When ordered In₀.₅Ga₀.₅Te in #23 is calculated with PBE, the Ga–neighbour distance averaged over the 4 closest atoms is 3.077 angstrom. When vanadium incorporated on the Ti sublattice (site 3 of 4) in Ti₄NbAl₂C₃ in #160 (6.25% V) is calculated with PBEsol, the a-axis lattice constant is 3.052 angstrom, the lattice parameter c is 48.13 angstrom, the mean distance between the dopant and its 3 nearest neighbours is 2.025 angstrom and the volume change per atom is -0.846 %. We ran revTPSS on vacancy-ordered double perovskite cesium chlorostannate(111) in #225 (18.6 Å film) (remark: doubtful: it includes the strain energy of another functional's geometry) and found that its surface energy γ is 0.0 J/m^2. When Nb₄FeSi in #124 is calculated with r2SCAN, the average volume per atom is 16 A^3/atom. We ran PBE on ordered Cs₁.₅K₀.₅AgBi in #6 and found that its D_calc is 5.059 g/cm^3, its mean NN distance is 3.360 angstrom, its a-axis lattice constant is 7.021 angstrom, its lattice parameter b is 6.945 angstrom, its lattice parameter c is 7.546 angstrom and its conventional-cell β is 107.1 °. We ran SevenNet-l3i5 (machine-learned potential) on ScInAl₂O₆ in #146 and found that its VRH shear modulus G is 89.46 GPa, its modulus of elasticity (Hill average) is 232.5 GPa, its frequency of the highest optical mode at Γ in the computed cell is 668.0 1/cm, its enthalpy of mixing ΔH_mix from the R32 end members ScAlO₃ and InAlO₃ is 1.913 meV atom⁻¹, its Poisson's ratio (Voigt–Reuss–Hill average) is 0.299 and its polycrystalline longitudinal elastic wave velocity vl is 8.026 km s⁻¹. When HfTi₂C₃ in #164 is calculated with PBE, the lowest optical-branch frequency at the BZ center (negative for an imaginary mode) is 160.4 1/cm. We ran RPBE on In2AlGaP4 in Cm (remark: doubtful: it includes the strain energy of another functional's geometry) and found that its enthalpy of mixing ΔH_mix from the P3m1 end members InGaP₂ and InAlP₂ is 0.875 meV atom⁻¹. When HfNbTa₄Si₁₂ in #23 is calculated with PBEsol, the density of states N(E) averaged over approximately EF ± 0.4 eV is 0.285 states/eV per atom and the enthalpy of mixing ΔH_mix from the C222 end members HfTa₂Si₆ and NbTa₂Si₆ is 0.655 meV atom⁻¹. We ran PET-MAD-S 1.6 (machine-learned potential) on HfTa2C3 in P-3m1 and found that its second-order elastic constant C44 is 202.3 GPa. When Cd incorporated on the Mg sublattice (12-fold site) in Mg₁₇La₂ in #194 (1 in 34) is calculated with PBE+D3(BJ) (remark: doubtful: it includes the strain energy of another functional's geometry), the ΔE_sub is -0.3 eV. When Cd substituting for Y (site 2 of 2) in Y2LuScO6 in R3 (1 in 8) is calculated with PBE, the theoretical largest energy gap near the Fermi level is 4.041 eV and the theoretical E_LUMO − E_HOMO is 0.000 eV. We ran PBEsol on the (100) surface of C11b Cr2Al in I4/mmm (4.4 Å film) (remark: doubtful) and found that its density of states N(E) averaged over approximately EF ± 0.2 eV is 1.430 states/eV per atom. When cubic double perovskite strontium aluminum tantalate is calculated with PBE, the theoretical electronic band gap is 3.6 eV. We ran PBEsol on ordered AlP₀.₅As₀.₅ in #160 and found that its directionally averaged hole effective mass (harmonic mean) is 0.275 m0, its VRH shear modulus G is 42.72 GPa, its modulus of elasticity (Hill average) is 108.6 GPa, its second-order elastic constant C11 is 144.5 GPa and its second-order elastic constant C12 is 51.10 GPa. We ran HSE06@PBE on an isolated sheet of WSSe in #8 (1 layer) and found that its theoretical electronic band gap is 2.2 eV. As measured, WSSe (P3m1) has an optical gap of 1.84 eV (film, 1 layer, photoluminescence band centre). We ran LDA on ordered HgSe₀.₅Te₀.₅ in #156 and found that its a-axis lattice constant is 4.432 angstrom, its lattice parameter c is 7.267 angstrom, its D_calc is 8.164 g/cm^3, its mean NN distance is 2.677 angstrom and its Se–neighbour distance averaged over the 4 closest atoms is 2.669 angstrom. When the (11-20) surface of GeSi3 in R3m (3.9 Å film, hydrogen-capped) is calculated with r²SCAN+rVV10, the electron affinity χ is 2.8 eV. When ordered Cd₀.₅Hg₀.₅Se₀.₅Te₀.₅(11-20) in #160 (6.7 Å film) is calculated with PBEsol, the electron affinity χ is 4.3 eV. We ran PBE on YRu₂Si₂(100) in #139 (6.2 Å film) and found that its density of states N(E) averaged over approximately EF ± 0.2 eV is 0.673 states/eV per atom. When InTaS₂Se₂(001) in #14 (6.3 Å film) is calculated with PBEsol, the ionization energy is 5.7 eV. When FeCo3 in Pm-3m is calculated with vdW-DF-cx, the density of states N(E) averaged over approximately EF ± 0.2 eV is 1.110 states/eV per atom, the Fermi velocity averaged over the Fermi surface is 2.929 10⁵ m/s, the electron spin polarization in an energy window around EF is -62.42 % and the largest local spin magnetic moment μ_spin is 2.524 Bohr magnetons. When Sn incorporated on the Al sublattice in RuCuAl in #216 (1 in 8) is calculated with PBEsol, the ΔE_sub is 0.4 eV. When the (110) surface of Na₃Bi (trisodium bismuthide) in #225 (5.4 Å film) is calculated with rev-vdW-DF2, the work function φ is 3.2 eV.